Rb3KAg2H6 (P-3m1) / r2SCAN / mean Rb Bader volume 32.2 Å³ / mean K Bader volume 22.6 Å³ / mean Ag Bader volume 35.4 Å³ / mean H Bader volume 14.4 Å³
Cs2Sn(IO3)6 (#148) / r2SCAN / m_n* parallel to the (001) plane 1.2 m0 / electron effective mass along c 2.3 m0
Tl-2212 (Tl2212) / r²SCAN+U / volume 15.4 Å³ per atom; vs lab value: volume = 14.52 Å³/atom (diffraction)
BaInSiH (#156) / r2SCAN / E_hull 12 meV/atom / cohesive energy of the solid 3.33 eV atom⁻¹ / mass density 4.98 g/cc
Sc5Al2Bi2 (#64) / r2SCAN / mean Sc Bader volume 13.3 Å³ / mean Al Bader volume 31.9 Å³ / mean Bi Bader volume 41.2 Å³
CuInUSe3 (#63) / r²SCAN+rVV10 / electron effective mass along c 1.7 m0 / m_e* along a 2.0 m0 / electron effective mass along b 5.9 m0
ZrPt2Zn (#59) / r2SCAN / occupation n_4d per Zr atom 3.2 / zirconium 4d band centre (filled states only, Fermi level at zero) -3.28 eV / occupation n_5d per Pt atom 9.0 / platinum 5d band centre (filled states only, Fermi level at zero) -3.88 eV / occupation n_3d per Zn atom 10 / zinc 3d band centre (filled states only, Fermi level at zero) -7.73 eV
SrAu2GeS4 (I222) / r²SCAN+rVV10 / shear elastic modulus 10.6 GPa / Young's modulus 29.0 GPa / Poisson's coefficient ν 0.36 / mass density 6.00 g/cc / bulk modulus 33.4 GPa / universal elastic anisotropy (A_U) 2.5
CoSc2TiO6 (#146) / r²SCAN+U / CBM effective mass 6.90 m0
K2LiEuCl6 (#225) / r²SCAN+rVV10 shifted to the HSE06 gap / RI (long-wavelength limit) 1.69 / high-frequency dielectric constant 2.86 / index of refraction at 589 nm 1.77 / direct absorption edge (α = 1 μm⁻¹) 2.52 eV / calculated E_onset − E_g 0.12 eV / direct absorption edge (α = 10 μm⁻¹) 2.67 eV
tricopper silicide (Cu3Si) (#59) / r2SCAN (remark: metallic, and in good metals electrons carry most of the heat) / electronic contribution to the thermal conductivity at 300 K (Wiedemann–Franz law) 120 W m-1 K-1 / ratio of bulk modulus to shear modulus 2.47 / longitudinal sound velocity 5.68 km/s / shear-wave speed c_s 2.91 km/s / Debye-averaged speed of sound 3.26 km/s / T_Debye 429 K / minimum lattice thermal conductivity 1.2 W m-1 K-1
FrAtCl2 (#166) / r²SCAN+rVV10 / hole effective mass in the ab plane 2.2 m0 / hole effective mass along c 0.91 m0